MACE-MPA-0 (machine-learned potential) gives CoMoTa$_{2}$ [Fm-3m] an arithmetic mean of the Voigt and Reuss shear moduli of 90.98 GPa, a VRH Young's modulus of 242.6 GPa, a C$_{11}$ of 369.2 GPa, a C$_{12}$ of 179.9 GPa, a C$_{44}$ of 88.61 GPa and a Poisson's ratio from the Hill-averaged bulk and shear moduli of 0.334.

MACE-MPA-0 (machine-learned potential) gives Mn3Zn2Al [P4/mmm] an arithmetic mean of the Voigt and Reuss shear moduli of 66.21 GPa, a VRH Young's modulus of 167.7 GPa, a C$_{11}$ of 206.9 GPa, a C$_{12}$ of 51.36 GPa, a C$_{13}$ of 103.0 GPa and a C$_{33}$ of 148.8 GPa.

PET-OMat-S (machine-learned potential) predicts that ordered HgSe$_{0.25}$S$_{0.75}$ [Pmm2] has an arithmetic mean of the Voigt and Reuss shear moduli of 16.61 GPa, a VRH Young's modulus of 44.61 GPa, a maximum zone-centre phonon frequency ω$_{max}$ of the modelled cell of 250.1 1/cm, a Poisson's ratio from the Hill-averaged bulk and shear moduli of 0.343, a polycrystalline longitudinal elastic wave velocity v$_{l}$ of 3.091 km s⁻¹ and a speed of sound (shear waves, polycrystal) of 1.511 km s⁻¹.

MACE-MPA-0 (machine-learned potential) gives In$_{3}$O$_{6}$Sc [R32] an arithmetic mean of the Voigt and Reuss shear moduli of 64.65 GPa, a VRH Young's modulus of 170.5 GPa, a C$_{11}$ of 264.7 GPa, a C$_{12}$ of 133.7 GPa, a C$_{13}$ of 104.5 GPa and a C$_{33}$ of 213.7 GPa.

DFT-PBE predicts that InGaAl2N4 [Pm] has an arithmetic mean of the Voigt and Reuss shear moduli of 92.90 GPa, a VRH Young's modulus of 235.0 GPa, a mixing energy relative to GaAlN$_{2}$ and InAlN$_{2}$ in the Pmn21 structure of 20.52 meV/atom, a Poisson's ratio from the Hill-averaged bulk and shear moduli of 0.265, an empirical Vickers hardness estimate of 14.03 GPa and a polycrystalline longitudinal elastic wave velocity v$_{l}$ of 7.594 km s⁻¹.

PET-OMat-S (machine-learned potential) gives ordered Cs$_{0.5}$Rb$_{0.5}$LaSi$_{4}$ [C2] an arithmetic mean of the Voigt and Reuss shear moduli of 22.57 GPa, a VRH Young's modulus of 59.28 GPa, a maximum zone-centre phonon frequency ω$_{max}$ of the modelled cell of 387.4 1/cm, a mixing energy relative to CsLaSi$_{4}$ and RbLaSi$_{4}$ in the C2221 structure of 2.219 meV/atom, a Poisson's ratio from the Hill-averaged bulk and shear moduli of 0.314 and a polycrystalline longitudinal elastic wave velocity v$_{l}$ of 4.501 km s⁻¹.

SevenNet-0+D3(BJ) (machine-learned potential) predicts that AsGa$_{5}$InP$_{5}$ [P3m1] has an arithmetic mean of the Voigt and Reuss shear moduli of 25.59 GPa, a VRH Young's modulus of 68.72 GPa, a C$_{11}$ of 108.0 GPa, a C$_{12}$ of 55.35 GPa, a C$_{13}$ of 51.45 GPa and a C$_{33}$ of 123.8 GPa.

MACE-MPA-0 (machine-learned potential) predicts that CoAgCu [P21/m] has an arithmetic mean of the Voigt and Reuss shear moduli of 44.39 GPa and a VRH Young's modulus of 118.5 GPa.

DFT (LDA) gives Ag$_{2}$HgSiTe$_{4}$ [I-42m] (remark: doubtful) an arithmetic mean of the Voigt and Reuss shear moduli of 15.68 GPa, a VRH Young's modulus of 42.95 GPa, a C$_{11}$ of 67.45 GPa, a C$_{12}$ of 48.52 GPa, a C$_{13}$ of 48.87 GPa and a C$_{33}$ of 66.37 GPa.

PET-OMat-S (machine-learned potential) predicts that Ga$_{2}$InN$_{6}$Sc$_{2}$Y [Cm] has an arithmetic mean of the Voigt and Reuss shear moduli of 75.70 GPa, a VRH Young's modulus of 194.7 GPa, a maximum zone-centre phonon frequency ω$_{max}$ of the modelled cell of 635.5 1/cm, a Poisson's ratio from the Hill-averaged bulk and shear moduli of 0.286, a polycrystalline longitudinal elastic wave velocity v$_{l}$ of 6.475 km s⁻¹ and a speed of sound (shear waves, polycrystal) of 3.546 km s⁻¹.

GFN1-xTB (tight binding) predicts that c-Si has an arithmetic mean of the Voigt and Reuss shear moduli of 46.76 GPa, a VRH Young's modulus of 118.3 GPa, a C$_{11}$ of 129.0 GPa, a C$_{12}$ of 61.51 GPa, a C$_{44}$ of 58.18 GPa and a Poisson's ratio from the Hill-averaged bulk and shear moduli of 0.265. In experiments on it, the shear modulus is 67 GPa (diamond, 298 K, in the (111) plane), the Young's modulus is 160 GPa (roughly), the C11 is 165.64 GPa (single crystal, 298 K, pure, ultrasonic), the C12 is 64 GPa (single crystal, 300 K), the C44 is 80 GPa (single crystal, 300 K) and the Poisson's ratio is 0.22 (polycrystal, polysilicon).

PET-OMAD-S (machine-learned potential) predicts that ordered Cd$_{0.75}$Zn$_{0.25}$Te$_{0.25}$Se$_{0.75}$ [R3m] has an arithmetic mean of the Voigt and Reuss shear moduli of 17.14 GPa, a VRH Young's modulus of 46.19 GPa, a maximum zone-centre phonon frequency ω$_{max}$ of the modelled cell of 189.4 1/cm, a mixing energy relative to Cd$_{3}$ZnTe$_{4}$ and Cd$_{3}$ZnSe$_{4}$ in the P-43m structure of 12.11 meV/atom, a Poisson's ratio from the Hill-averaged bulk and shear moduli of 0.347 and a polycrystalline longitudinal elastic wave velocity v$_{l}$ of 3.592 km s⁻¹.

DFT-PBEsol predicts that CsRbPdCl6 [F-43m] has an arithmetic mean of the Voigt and Reuss shear moduli of 7.16 GPa, a VRH Young's modulus of 18.07 GPa, a maximum zone-centre phonon frequency ω$_{max}$ of the modelled cell of 340.1 1/cm, a mixing energy relative to Rb$_{2}$PdCl$_{6}$ and Cs$_{2}$PdCl$_{6}$ in the Fm-3m structure of 2.611 meV/atom, a Poisson's ratio from the Hill-averaged bulk and shear moduli of 0.262 and a polycrystalline longitudinal elastic wave velocity v$_{l}$ of 2.498 km s⁻¹.

DFT-PBEsol predicts that ordered In$_{0.25}$Ga$_{0.25}$Al$_{0.5}$P$_{0.25}$As$_{0.75}$ [Amm2] has an arithmetic mean of the Voigt and Reuss shear moduli of 37.18 GPa, a VRH Young's modulus of 94.61 GPa and a mixing energy relative to Ga$_{2}$Al$_{2}$PAs$_{3}$ and In$_{2}$Al$_{2}$PAs$_{3}$ in the Amm2 structure of 21.82 meV/atom.

EAM (force field) predicts that Pt4Ag4MgPb3 [Pmm2] (remark: doubtful: it relaxed to a cell whose proportions differ from the given one's by over 8%) has an arithmetic mean of the Voigt and Reuss shear moduli of 24.28 GPa, a VRH Young's modulus of 66.87 GPa, a maximum zone-centre phonon frequency ω$_{max}$ of the modelled cell of 231.6 1/cm, a Poisson's ratio from the Hill-averaged bulk and shear moduli of 0.377, a polycrystalline longitudinal elastic wave velocity v$_{l}$ of 3.056 km s⁻¹ and a speed of sound (shear waves, polycrystal) of 1.358 km s⁻¹.

PET-OMAD-S (machine-learned potential) gives SrCa3Si8 [C222] an arithmetic mean of the Voigt and Reuss shear moduli of 38.83 GPa, a VRH Young's modulus of 95.92 GPa, a maximum zone-centre phonon frequency ω$_{max}$ of the modelled cell of 471.5 1/cm, a mixing energy relative to SrSi$_{2}$ and CaSi$_{2}$ in the I41/amd structure of 3.731 meV/atom, a Poisson's ratio from the Hill-averaged bulk and shear moduli of 0.235 and a polycrystalline longitudinal elastic wave velocity v$_{l}$ of 6.196 km s⁻¹.

PET-MAD-S 1.6 (machine-learned potential) predicts that ordered Ba$_{0.5}$Ca$_{0.5}$Si$_{2}$ [C222$_{1}$] has an arithmetic mean of the Voigt and Reuss shear moduli of 27.65 GPa, a VRH Young's modulus of 71.38 GPa, a Poisson's ratio from the Hill-averaged bulk and shear moduli of 0.291, a polycrystalline longitudinal elastic wave velocity v$_{l}$ of 5.218 km s⁻¹, a speed of sound (shear waves, polycrystal) of 2.835 km s⁻¹ and a Debye characteristic temperature from elastic data of 329.7 K.

SevenNet-l3i5 (machine-learned potential) gives 3C-CSi [F-43m] an arithmetic mean of the Voigt and Reuss shear moduli of 124.8 GPa, a VRH Young's modulus of 309.1 GPa, a C$_{11}$ of 296.2 GPa, a C$_{12}$ of 146.6 GPa, a C$_{44}$ of 176.0 GPa and a Poisson's ratio from the Hill-averaged bulk and shear moduli of 0.238. Experimentally, CSi (F-43m) has a shear modulus of 192 GPa (zinc blende (3C, beta), quoted earlier experiment), a Young's modulus of 480 GPa (β, single crystal, whisker), a C11 of 390 GPa (cubic), a C12 of 136 GPa (3C), a C44 of 256 GPa (cubic) and a Poisson's ratio of 0.16 (β, cubic, polycrystal, CVD material).

DFT-PBE predicts that Al4CoRu3 [Im-3m] has an arithmetic mean of the Voigt and Reuss shear moduli of 105.6 GPa, a VRH Young's modulus of 268.8 GPa, a mixing energy relative to AlRu and AlCo in the Pm-3m structure of 0.941 meV/atom, a Poisson's ratio from the Hill-averaged bulk and shear moduli of 0.272, a polycrystalline longitudinal elastic wave velocity v$_{l}$ of 6.743 km s⁻¹ and a speed of sound (shear waves, polycrystal) of 3.773 km s⁻¹.

SevenNet-0 (machine-learned potential) predicts that HfNb2Zr3Zn6 [Cmm2] has an arithmetic mean of the Voigt and Reuss shear moduli of 11.92 GPa, a VRH Young's modulus of 33.95 GPa, a maximum zone-centre phonon frequency ω$_{max}$ of the modelled cell of 181.4 1/cm, a mixing energy relative to HfZrZn$_{2}$ and NbZrZn$_{2}$ in the P4mm structure of -0.294 meV/atom, a Poisson's ratio from the Hill-averaged bulk and shear moduli of 0.424 and a polycrystalline longitudinal elastic wave velocity v$_{l}$ of 3.395 km s⁻¹.

PET-MAD-S 1.6 (machine-learned potential) gives AlInS$_{4}$Zn [R3m] an arithmetic mean of the Voigt and Reuss shear moduli of 24.93 GPa, a VRH Young's modulus of 67.79 GPa, a C$_{11}$ of 115.2 GPa, a C$_{12}$ of 67.69 GPa, a C$_{13}$ of 65.28 GPa and a C$_{33}$ of 100.5 GPa.

MACE-MPA-0 (machine-learned potential) predicts that GaLuO$_{3}$ [R3c] has an arithmetic mean of the Voigt and Reuss shear moduli of 66.75 GPa, a VRH Young's modulus of 174.6 GPa, a C$_{11}$ of 285.3 GPa, a C$_{12}$ of 149.4 GPa, a C$_{13}$ of 89.07 GPa and a C$_{33}$ of 189.3 GPa.

PET-OMAD-S (machine-learned potential) gives ordered CdSe$_{0.125}$S$_{0.125}$Te$_{0.75}$ [Cm] an arithmetic mean of the Voigt and Reuss shear moduli of 13.45 GPa, a VRH Young's modulus of 36.54 GPa, a maximum zone-centre phonon frequency ω$_{max}$ of the modelled cell of 250.2 1/cm, a mixing energy relative to Cd$_{4}$SeTe$_{3}$ and Cd$_{4}$STe$_{3}$ in the Pm structure of 0.130 meV/atom, a Poisson's ratio from the Hill-averaged bulk and shear moduli of 0.358 and a polycrystalline longitudinal elastic wave velocity v$_{l}$ of 3.258 km s⁻¹.

PET-OMAD-S (machine-learned potential) predicts that IrSSb [Pmn2$_{1}$] has an arithmetic mean of the Voigt and Reuss shear moduli of 74.12 GPa, a VRH Young's modulus of 188.5 GPa, a Poisson's ratio from the Hill-averaged bulk and shear moduli of 0.272, a polycrystalline longitudinal elastic wave velocity v$_{l}$ of 4.841 km s⁻¹, a speed of sound (shear waves, polycrystal) of 2.710 km s⁻¹ and a Debye characteristic temperature from elastic data of 336.7 K.

PET-MAD-S 1.6+D3(BJ) (machine-learned potential) gives CaCdI$_{4}$ [P2/m] an arithmetic mean of the Voigt and Reuss shear moduli of 8.38 GPa, a VRH Young's modulus of 21.13 GPa and a Poisson's ratio from the Hill-averaged bulk and shear moduli of 0.261.

MACE-MPA-0 (machine-learned potential) gives ordered LuSi$_{2}$Ta$_{0.5}$Nb$_{0.5}$O$_{8}$ [P-4m2] an arithmetic mean of the Voigt and Reuss shear moduli of 93.87 GPa, a VRH Young's modulus of 244.0 GPa, a maximum zone-centre phonon frequency ω$_{max}$ of the modelled cell of 1037 1/cm and a mixing energy relative to LuSi$_{2}$NbO$_{8}$ and LuSi$_{2}$TaO$_{8}$ in the I-4m2 structure of 0.052 meV/atom.

PET-OMat-S (machine-learned potential) gives CrF$_{6}$K$_{2}$Mg [I4/mmm] an arithmetic mean of the Voigt and Reuss shear moduli of 32.36 GPa, a VRH Young's modulus of 81.90 GPa, a maximum zone-centre phonon frequency ω$_{max}$ of the modelled cell of 499.4 1/cm, a Poisson's ratio from the Hill-averaged bulk and shear moduli of 0.265, a polycrystalline longitudinal elastic wave velocity v$_{l}$ of 5.722 km s⁻¹ and a speed of sound (shear waves, polycrystal) of 3.234 km s⁻¹.

DFT-PBEsol gives ordered GaSb$_{0.25}$As$_{0.5}$P$_{0.25}$ [P-42m] an arithmetic mean of the Voigt and Reuss shear moduli of 40.55 GPa, a VRH Young's modulus of 101.1 GPa, a maximum zone-centre phonon frequency ω$_{max}$ of the modelled cell of 322.9 1/cm, a mixing energy relative to Ga$_{4}$As$_{3}$P and Ga$_{4}$Sb$_{3}$P in the P-43m structure of 19.84 meV/atom, a Poisson's ratio from the Hill-averaged bulk and shear moduli of 0.247 and an empirical Vickers hardness estimate of 6.123 GPa.

DFT-PBE predicts that Si3GeC4 [P-43m] has an arithmetic mean of the Voigt and Reuss shear moduli of 175.2 GPa, a VRH Young's modulus of 407.8 GPa, a mixing energy relative to SiC and GeC in the F-43m structure of 6.720 meV/atom, a Poisson's ratio from the Hill-averaged bulk and shear moduli of 0.164, an empirical Vickers hardness estimate of 26.45 GPa and a polycrystalline longitudinal elastic wave velocity v$_{l}$ of 10.57 km s⁻¹.

Tersoff (force field) predicts that diamond-cubic Ge [Fd-3m] has an arithmetic mean of the Voigt and Reuss shear moduli of 57.92 GPa, a VRH Young's modulus of 138.5 GPa, a C$_{11}$ of 138.3 GPa, a C$_{12}$ of 44.66 GPa, a C$_{44}$ of 66.78 GPa and a Poisson's ratio from the Hill-averaged bulk and shear moduli of 0.196. Experiment gives Ge (Fd-3m) a shear modulus of 54.8 GPa, a Young's modulus of 131.9 GPa (298 K), a C11 of 129 GPa (diamond), a C12 of 48.3 GPa (single crystal, 300 K), a C44 of 66.8 GPa (single crystal, 293 K, high purity) and a Poisson's ratio of 0.207 (isotropic average of measured elastic constants).

EAM (force field) gives AlCuNi$_{2}$ [Pmm2] (remark: doubtful: it relaxed to a cell whose proportions differ from the given one's by over 8%) an arithmetic mean of the Voigt and Reuss shear moduli of 32.02 GPa, a VRH Young's modulus of 83.84 GPa, a Poisson's ratio from the Hill-averaged bulk and shear moduli of 0.309, a polycrystalline longitudinal elastic wave velocity v$_{l}$ of 4.125 km s⁻¹, a speed of sound (shear waves, polycrystal) of 2.168 km s⁻¹ and a Debye characteristic temperature from elastic data of 309.6 K.

PET-OMAD-S (machine-learned potential) predicts that ordered Sc$_{0.6}$In$_{0.2}$Ga$_{0.2}$N [Cm] has an arithmetic mean of the Voigt and Reuss shear moduli of 116.0 GPa, a VRH Young's modulus of 290.9 GPa, a maximum zone-centre phonon frequency ω$_{max}$ of the modelled cell of 606.2 1/cm and a mixing energy relative to Sc$_{3}$In$_{2}$N$_{5}$ and Sc$_{3}$Ga$_{2}$N$_{5}$ in the C2/m structure of 9.065 meV/atom.